DFT results

hybrid DFT (HSE06) run on ordered WS1.5Se0.5, two-dimensional structure (remark: doubtful) finished: ionization potential = 5.71 eV
DFT (r2SCAN) run on ordered In0.6Ga0.4P0.4As0.6 (R3m), pressurized to 2 GPa finished: lattice constant a = 4.092 Å, lattice constant c = 50.44 Å, density = 5.247 g/cm³, mean distance to the nearest neighbour = 2.463 Å, shortest distance from As to its first shell of neighbours = 2.484 Å, longest distance from As to its first shell of neighbours = 2.613 Å
DFT (LDA) run on PdPtCo2 (Pmmm), +1.5% biaxial (001) strain at constant perpendicular cell length finished: density of states within about 0.2 eV of the Fermi level = 1.270 states/eV per atom, mean Fermi velocity = 2.907 10⁵ m/s, spin polarisation near the Fermi level = -69.39 %, largest spin moment on one atom = 1.813 μB
HSE06@PBE run on InAl2Sb3 (P3m1), +1% uniaxial strain along [0001] finished: calculated smallest direct gap = 1.290 eV
DFT (PBEsol) run on Pd3As2Se2 (C2/m), +1.8% shear strain between [010] and [001] finished: mean distance to the nearest neighbour = 2.487 Å, shortest distance from Pd to its first shell of neighbours = 2.465 Å, longest distance from Pd to its first shell of neighbours = 3.157 Å
DFT (PBE) run on HfNiGe2 (Pmn21), +2.4% uniaxial strain along [001], other dimensions held finished: density of states within about 0.2 eV of the Fermi level = 0.408 states/eV per atom
PET-MAD-S 1.6 (machine-learned potential) run on ordered Sc0.8Ga0.2N (R-3m) finished: lowest optical phonon at the zone centre (negative if imaginary) = 97.99 cm⁻¹
hybrid DFT (HSE06) run on Ge2SbInTe5 (P3m1) finished: calculated smallest direct gap = 0.868 eV
PET-MAD-S 1.6 (machine-learned potential) run on TaW2Mo3 (Pm) (remark: without LO-TO splitting) finished: highest zone-center phonon = 215 cm-1
DFT (PBE) run on RuPtAg2Al8 (C2) finished: density of states within about 0.4 eV of the Fermi level = 0.456 states/eV per atom
PET-MAD-S 1.6+D3(BJ) (machine-learned potential) run on InSc2YN4 (I4/mmm), [110], [001] shear strain component = +6.75% finished: energy relative to the unstrained cell = 22.57 meV/atom, shear stress = 8.677 GPa
DFT (r2SCAN) run on L12 FePd3 (Pm-3m) finished: lowest optical phonon at the zone centre (negative if imaginary) = 131.0 cm⁻¹
PBE+U run on Gd2Ru7Tl2In14 (Cmmm) finished: formation energy = 0.02 eV/atom
DFT (PBE) run on NiRuGe4 (R-3m), -1% uniaxial deformation along [11-20] finished: volume = 16.8 Å³/atom
DFT (PBEsol) run on SiO2 (P6222), -0.75% uniaxial strain along [1-100] finished: calculated band gap = 5.53 eV [lab value: unstrained SiO2 (phase not stated): band gap 9.0 eV (300 K)]
DFT (PBE) run on ordered Al0.5In0.5N (R-3m) finished: formation energy = -0.30 eV/atom
DFT (PBEsol) run on wurtzite GaN (P63mc) finished: static dielectric constant = 10.4 [lab value: static permittivity 8.9 (2H)]
DFT (LDA) run on PbSb2O6-type SrSb2O6 (P-31m), -2% uniaxial deformation along [0001] finished: calculated smallest direct gap = 3.127 eV
PET-OMat-S (machine-learned potential) run on ZrTaSe4 (P-3m1) (remark: doubtful: it includes the strain energy of another functional's geometry) finished: formation energy = -0.96 eV/atom
SevenNet-l3i5 (machine-learned potential) run on NiGe (F-43m) finished: formation energy = 0.24 eV/atom
DFT (PBE) run on Sn2Ge5C (P3m1) (remark: without LO-TO splitting) finished: highest zone-center phonon = 544 cm-1
DFT (PBEsol) run on beta-Si3N4 (P63/m), -1.2% equibiaxial strain in (0001) (remark: without LO-TO splitting) finished: highest zone-center phonon = 1060 cm-1 [lab value: unstrained Si3N4 (P63/m): highest zone-centre phonon 1047 cm⁻¹ (Raman)]
hybrid DFT (HSE06) run on ordered SrZr0.5Hf0.5O3 (P4/mmm) finished: calculated smallest direct gap = 5.330 eV
PBE+D3(BJ) run on Hf5S6Se2Te2 (Cm), +2% uniaxial strain along [100], other dimensions held (remark: doubtful) finished: density of states within about 0.4 eV of the Fermi level = 0.126 states/eV per atom